{"formula": "rhombohedral Cs2 F6 Fe1 Ni1", "sg": "R3m", "xc": "r2SCAN", "maximum site-projected spin moment [μ_B]": 3.680}
{"formula": "hexagonal Mn5Si3", "sg": "P6_3/mcm", "xc": "WC", "electronic density of states near the Fermi level (within about 0.4 eV) [states/eV per atom]": 0.862, "spin polarisation in the vicinity of the Fermi level [%]": -2.16, "maximum site-projected spin moment [μ_B]": 2.752, "lab value": "ordered moment 2.3 μB (for Mn, the largest of the sites' moments)"}